Experiment gives GeTe (R3m) at ambient pressure a shear modulus of 20 GPa (resonant ultrasound spectroscopy at room temperature) and a Young's modulus of 50.9 GPa (resonant ultrasound spectroscopy at room temperature). GGA-PBEsol gives alpha-GeTe (under 2 GPa) a G_VRH of 40.12 GPa, a Young's modulus (Voigt–Reuss–Hill average) of 96.91 GPa, an elastic stiffness coefficient c11 of 121.7 GPa, an elastic stiffness coefficient c12 of 23.06 GPa and an elastic stiffness coefficient c13 of 35.46 GPa.

As measured, FeS2 (Pa-3) has a shear modulus of 132.5 GPa (pyrite), a Young's modulus of 299.9 GPa (pyrite), a C11 of 381.8 GPa (single crystal, 300 K), a C12 of 31 GPa (single crystal, ultrasonic), a C44 of 109.4 GPa (pyrite, single crystal, 298 K) and a Poisson's ratio of 0.15 (pyrite). PET-OMAD-S (machine-learned potential) gives pyrite FeS2 (space group Pa-3) a G_VRH of 128.6 GPa, a Young's modulus (Voigt–Reuss–Hill average) of 307.6 GPa, an elastic stiffness coefficient c11 of 403.8 GPa, an elastic stiffness coefficient c12 of 50.73 GPa, an elastic stiffness coefficient c44 of 103.9 GPa and a VRH Poisson's ratio of 0.196.

PET-OMAD-S (machine-learned potential) predicts that intermetallic CuAl3 (space group Pm-3m) has a G_VRH of 33.77 GPa, a Young's modulus (Voigt–Reuss–Hill average) of 89.42 GPa, an elastic stiffness coefficient c11 of 138.4 GPa, an elastic stiffness coefficient c12 of 57.70 GPa, an elastic stiffness coefficient c44 of 29.98 GPa and a VRH Poisson's ratio of 0.324.

SevenNet-0 (machine-learned potential) gives the tantalum tungsten molybdenum arsenide TaWMoAs3 (space group P3m1) a G_VRH of 47.86 GPa, a Young's modulus (Voigt–Reuss–Hill average) of 131.1 GPa, an elastic stiffness coefficient c11 of 198.6 GPa, an elastic stiffness coefficient c12 of 143.6 GPa, an elastic stiffness coefficient c13 of 137.6 GPa and an elastic stiffness coefficient c33 of 282.2 GPa.

GGA-PBEsol predicts that Al2PAs (space group P-4m2) ((001) plane strained biaxially by +4.5%) has a G_VRH of 40.72 GPa, a Young's modulus (Voigt–Reuss–Hill average) of 101.3 GPa, an elastic stiffness coefficient c11 of 125.3 GPa, an elastic stiffness coefficient c12 of 28.34 GPa and an elastic stiffness coefficient c13 of 51.19 GPa.

PET-OMAD-S (machine-learned potential) gives ZrTi3C4 (space group Pm-3m) a G_VRH of 142.8 GPa, a Young's modulus (Voigt–Reuss–Hill average) of 354.5 GPa, a highest Γ-point phonon frequency of the simulation cell of 664.7 1/cm, an energy of mixing ΔE_mix (reference states: ZrC and TiC, both in space group Fm-3m) of 81.65 meV per atom, a VRH Poisson's ratio of 0.241 and a longitudinal wave speed c_L in a polycrystal of 8.747 km s⁻¹.

GGA-PBEsol gives the magnesium zinc oxide MgZnO2 (space group P-6m2) (under uniaxial strain of +2% in the [1-100] direction) a G_VRH of 51.90 GPa, a Young's modulus (Voigt–Reuss–Hill average) of 138.7 GPa, a strain energy of 1.222 meV per atom, a tension-positive uniaxial stress of 1.983 GPa and a VRH Poisson's ratio of 0.336.

PET-MAD-S 1.6 (machine-learned potential) gives the tantalum niobium carbide TaNbC2 (space group P4/mmm) a G_VRH of 134.1 GPa, a Young's modulus (Voigt–Reuss–Hill average) of 337.9 GPa, an elastic stiffness coefficient c11 of 401.8 GPa, an elastic stiffness coefficient c12 of 231.8 GPa, an elastic stiffness coefficient c13 of 67.74 GPa and an elastic stiffness coefficient c33 of 574.8 GPa.

When SnO2 (P42/mnm) is measured, the shear modulus is 98 GPa (polycrystal, 293 K), the Young's modulus is 263 GPa (298 K), the C11 is 261.7 GPa (single crystal), the C12 is 177 GPa (single crystal, ultrasonic pulse superposition), the C13 is 156 GPa (single crystal, ultrasonic pulse superposition) and the C33 is 449 GPa (single crystal, ultrasonic pulse superposition). PET-OMAD-S (machine-learned potential) gives rutile SnO2 (space group P42/mnm) a G_VRH of 61.71 GPa, a Young's modulus (Voigt–Reuss–Hill average) of 166.4 GPa, an elastic stiffness coefficient c11 of 194.2 GPa, an elastic stiffness coefficient c12 of 178.5 GPa, an elastic stiffness coefficient c13 of 136.5 GPa and an elastic stiffness coefficient c33 of 387.4 GPa.

GGA-PBEsol gives rock-salt BaS (space group Fm-3m) a G_VRH of 26.07 GPa, a Young's modulus (Voigt–Reuss–Hill average) of 65.94 GPa, an elastic stiffness coefficient c11 of 104.8 GPa, an elastic stiffness coefficient c12 of 17.61 GPa and an elastic stiffness coefficient c44 of 18.25 GPa.

PET-OMAD-S (machine-learned potential) gives the magnesium bismuth antimonide Mg6BiSb3 (space group Cm) a G_VRH of 18.01 GPa, a Young's modulus (Voigt–Reuss–Hill average) of 47.41 GPa, a highest Γ-point phonon frequency of the simulation cell of 283.0 1/cm, an energy of mixing ΔE_mix (reference states: Mg3Sb2 and Mg3Bi2, both in space group P-3m1) of 2.273 meV per atom, a VRH Poisson's ratio of 0.316 and a longitudinal wave speed c_L in a polycrystal of 3.828 km s⁻¹.

Experiment gives unstrained BeO (P63mc) a Poisson's ratio of 0.201 (isotropic average of measured elastic constants). Experiment gives unstrained BeO (wurtzite, P63mc) a shear modulus of 165.33 GPa (298 K, Hill average of single-crystal elastic constants, ultrasonic pulse). Experiment gives unstrained BeO (α, P63mc) a Young's modulus of 386 GPa (99.5% BeO ceramic). GGA-PBEsol predicts that β-BeO ([100]–[001] shear strain: +0.75%) has a G_VRH of 128.1 GPa, a Young's modulus (Voigt–Reuss–Hill average) of 318.3 GPa, a strain energy of 0.159 meV per atom, a shear stress of 0.967 GPa and a VRH Poisson's ratio of 0.243.

PET-OMAD-S (machine-learned potential) gives CsCl-type MgLi a G_VRH of 15.37 GPa, a Young's modulus (Voigt–Reuss–Hill average) of 38.32 GPa, an elastic stiffness coefficient c11 of 33.46 GPa, an elastic stiffness coefficient c12 of 21.09 GPa, an elastic stiffness coefficient c44 of 27.78 GPa and a VRH Poisson's ratio of 0.247.

MACE-MPA-0 (machine-learned potential) gives ZnCS3 (space group R-3c) a G_VRH of 17.45 GPa, a Young's modulus (Voigt–Reuss–Hill average) of 47.75 GPa, an elastic stiffness coefficient c11 of 100.3 GPa, an elastic stiffness coefficient c12 of 61.02 GPa, an elastic stiffness coefficient c13 of 41.62 GPa and an elastic stiffness coefficient c33 of 71.52 GPa.

When LiCl (Fm-3m) is measured, the shear modulus is 19.26 GPa (rock salt, 295 K, Hill average of single-crystal constants, ultrasonic pulse), the Young's modulus is 47.97 GPa (NaCl structure, polycrystal, 298 K, Voigt-Reuss-Hill average of single-crystal constants, from single-crystal elastic constants), the C11 is 49.4 GPa (single crystal, 300 K), the C12 is 23.1 GPa (single crystal, 295 K) and the C44 is 24.6 GPa (rock-salt, single crystal, 298 K). GGA-PBE predicts that rock-salt LiCl (space group Fm-3m) has a G_VRH of 20.42 GPa, a Young's modulus (Voigt–Reuss–Hill average) of 50.47 GPa, an elastic stiffness coefficient c11 of 52.05 GPa, an elastic stiffness coefficient c12 of 21.81 GPa and an elastic stiffness coefficient c44 of 24.96 GPa.

GGA-PBEsol gives YPtBi (space group F-43m) a G_VRH of 45.55 GPa, a Young's modulus (Voigt–Reuss–Hill average) of 118.5 GPa, an elastic stiffness coefficient c11 of 159.5 GPa, an elastic stiffness coefficient c12 of 68.77 GPa, an elastic stiffness coefficient c44 of 45.67 GPa and a VRH Poisson's ratio of 0.301.

GGA-PBEsol predicts that the lithium antimonide Li3Sb (space group Fm-3m) has a G_VRH of 27.65 GPa, a Young's modulus (Voigt–Reuss–Hill average) of 65.13 GPa, an elastic stiffness coefficient c11 of 48.41 GPa, an elastic stiffness coefficient c12 of 26.33 GPa and an elastic stiffness coefficient c44 of 50.22 GPa.

PET-OMAD-S (machine-learned potential) predicts that the lanthanum bromide LaBr3 (space group P63/m) (constrained to the LaCl3 lattice) has a G_VRH of 14.66 GPa, a Young's modulus (Voigt–Reuss–Hill average) of 39.28 GPa, an elastic stiffness coefficient c11 of 53.03 GPa, an elastic stiffness coefficient c12 of 28.48 GPa, an elastic stiffness coefficient c13 of 38.50 GPa and an elastic stiffness coefficient c33 of 55.25 GPa.

PET-OMAD-S (machine-learned potential) predicts that C15 Pd2Sr has a G_VRH of 35.16 GPa, a Young's modulus (Voigt–Reuss–Hill average) of 93.37 GPa, an elastic stiffness coefficient c11 of 125.1 GPa, an elastic stiffness coefficient c12 of 73.01 GPa, an elastic stiffness coefficient c44 of 43.00 GPa and a VRH Poisson's ratio of 0.328.

Measurements on NbC (Fm-3m) find a shear modulus of 182 GPa and a Young's modulus of 580 GPa. PET-OMAD-S (machine-learned potential) gives the niobium carbide NbC (space group P63/mmc) a G_VRH of 148.1 GPa, a Young's modulus (Voigt–Reuss–Hill average) of 378.7 GPa, an elastic stiffness coefficient c11 of 508.8 GPa, an elastic stiffness coefficient c12 of 165.8 GPa, an elastic stiffness coefficient c13 of 162.3 GPa and an elastic stiffness coefficient c33 of 567.5 GPa.

GGA-PBEsol gives the sodium indium selenide NaInSe2 (space group R-3m) ((0001) plane strained biaxially by -2.4%) a G_VRH of 27.88 GPa, a Young's modulus (Voigt–Reuss–Hill average) of 70.40 GPa, an elastic stiffness coefficient c11 of 103.9 GPa, an elastic stiffness coefficient c12 of 35.83 GPa and an elastic stiffness coefficient c13 of 26.09 GPa.

In the lab, TaB2 (P6/mmm) shows a shear modulus of 228 GPa (powder) and a Young's modulus of 550 GPa. PET-OMAD-S (machine-learned potential) gives AlB2-type TaB2 (space group P6/mmm) a G_VRH of 182.0 GPa, a Young's modulus (Voigt–Reuss–Hill average) of 445.2 GPa, an elastic stiffness coefficient c11 of 521.4 GPa, an elastic stiffness coefficient c12 of 123.1 GPa, an elastic stiffness coefficient c13 of 190.3 GPa and an elastic stiffness coefficient c33 of 372.9 GPa.

GGA-PBEsol gives tetragonal PdO (space group P42/mmc) a G_VRH of 35.68 GPa, a Young's modulus (Voigt–Reuss–Hill average) of 100.5 GPa, an elastic stiffness coefficient c11 of 240.3 GPa, an elastic stiffness coefficient c12 of 109.8 GPa, an elastic stiffness coefficient c13 of 171.9 GPa and an elastic stiffness coefficient c33 of 347.1 GPa.

PET-OMAD-S (machine-learned potential) predicts that the strontium cadmium germanide SrCd2Ge2 (space group I4/mmm) has a G_VRH of 17.36 GPa, a Young's modulus (Voigt–Reuss–Hill average) of 46.63 GPa, an elastic stiffness coefficient c11 of 83.17 GPa, an elastic stiffness coefficient c12 of 22.68 GPa, an elastic stiffness coefficient c13 of 41.68 GPa and an elastic stiffness coefficient c33 of 68.02 GPa.